Calculated properties

1. GdScO3 in Pnma: DFT (PBEsol) (remark: without LO-TO splitting) top zone-centre optical mode 654 cm-1 [lab value: highest zone-centre phonon 669 cm⁻¹ (single crystal, polarized Raman scattering at room temperature)]
2. La2PtMgN in P4/mmm: HSE06 hybrid DFT computed bandgap energy 0.0 eV
3. Ba2AuP in R-3m: HSE06 hybrid DFT computed bandgap energy 1.1 eV
4. NaSr2InI6 in R3: MACE-MPA-0 (machine-learned potential) mean atomic volume 47 Å^3/atom
5. Sm6IrO12 in R-3: r2SCAN meta-GGA (remark: doubtful: the cell isn't fully relaxed) mean atomic volume 14 Å^3/atom
6. Na2MgSiTe4 in I-4: DFT (PBEsol) electron effective mass m* 0.63 m₀
7. VCuAs in P4/nmm: HSEsol mean atomic volume 14 Å^3/atom
8. Sc2N in P-3m1, in the unit cell of Sc2O: SevenNet-l3i5 (machine-learned potential) (remark: without LO-TO splitting) top zone-centre optical mode 440 cm-1